DFT results

β-tin-type InSb (I-4m2, no. 119), (100) surface, 11.6 Å thin film / DFT (PBEsol) / work function φ 4.42 eV [experiment: InSb (F-43m): work function = 4.77 eV (300 K, photoelectric emission)]
In, (0001) film, about 8 Å thick / DFT (PBE) / work function φ 3.77 eV
Sc2LuN3 (P-3m1, no. 164), (10-10) surface, 8.4 Å thin film / DFT (PBEsol) / work function φ 3.67 eV
NiCo2Mn (Pmm2, no. 25), (110) surface, 6.1 Å thin film / r2SCAN+rVV10 / work function φ 4.82 eV
Al2Ru (I4/mmm, no. 139), (110) surface, 4.5 Å thin film / DFT (PBEsol) / work function φ 4.58 eV
PtTiSi2 (Pmn21, no. 31), (100) surface, 5.4 Å thin film / DFT (PBEsol) / work function φ 4.49 eV
VScGe4 (F222, no. 22), (110) surface, 8.7 Å thin film / DFT (PBEsol) / work function φ 4.11 eV
Au (Im-3m, no. 229), (110) surface, 11.5 Å thin film / PBE+rVV10L / work function φ 5.22 eV [experiment: Au (fcc, (110) 1x2 reconstructed, Fm-3m): work function = 5.28 eV ((110) face, UPS secondary electron cut-off)]
ZrC, slab model of the (001) surface, thickness ≈ 9 Å, Hf substituted for the outermost Zr / DFT (PBE) / work function φ 4.00 eV
Re2MoTi (Fm-3m, no. 225), (110) surface, 8.8 Å thin film / DFT (PBE) / work function φ 4.70 eV
Ti2NO (R-3m), (11-20) surface, 9.0 Å film / DFT (PBE) / work function φ 2.96 eV
NiRhCuAl (Pmm2), (110) surface, 4.3 Å film / DFT (PBEsol) / work function φ 4.97 eV